Computed values

formula  symmetry  system  functional  result  experiment
NiCoSi4  R-3m, no. 166  -0.75% uniaxial strain along [0001]  GFN1-xTB (tight binding)  E_strain 0.297 meV/atom; applied uniaxial stress (σ > 0 for tension) -0.965 GPa  -
FeNi  R-3m, no. 166  +0.5% biaxial strain in the (0001) plane  DFT-PBEsol  perpendicular strain ε_⊥ along the (0001) normal -0.256 %  -
AgGaTe2  R3m  -  MACE-MPA-0 (machine-learned potential)  atomic volume 32.4 Å³ per atom  AgGaTe2 (I-42d): volume = 29.51 Å³/atom (diffraction)
NbTiGe2Si2  C2, no. 5  -  PET-OMAD-S (machine-learned potential)  compression modulus 141 GPa  -